## orthorhombic Y-Be-Bi compound YBeBi (Cmcm)
r²SCAN+rVV10 results
volume: 24 Å³/atom

## tetragonal Nb3Si (niobium silicide) (I-4)
r²SCAN results
volume: 17 Å³/atom
expt.: Nb3Si (Pm-3m): volume = 18.79 Å³/atom (diffraction)

## Rb12Na (Im-3)
r²SCAN results
volume: 91 Å³/atom

## rhombohedral Li2SrAg2Sb2 (lithium strontium silver antimonide) (R-3m)
r²SCAN results
volume: 23 Å³/atom

## monoclinic InSe2 (indium selenide) (P21/c)
r²SCAN+rVV10 results
volume: 26 Å³/atom

## orthorhombic LaSeI (Pmmn)
r²SCAN results
volume: 43 Å³/atom

## Bi5Se5S2 (C2/m)
r²SCAN+rVV10 results
volume: 28 Å³/atom

## tetragonal Mn-Fe-Co compound MnFeCo2 (P4/mmm)
r²SCAN results
volume: 11 Å³/atom

## monoclinic Cu2ZnSiSe2S2 (C2)
HSE results
volume: 20 Å³/atom

## delta′-NbN (P63/mmc)
r²SCAN results
volume: 11 Å³/atom
expt.: volume = 10.55 Å³/atom (diffraction)

## cubic ordered ZnSe0.75S0.25 (P-43m)
r²SCAN results
volume: 22 Å³/atom

## YZn3Ga (I4mm)
r²SCAN results
volume: 18 Å³/atom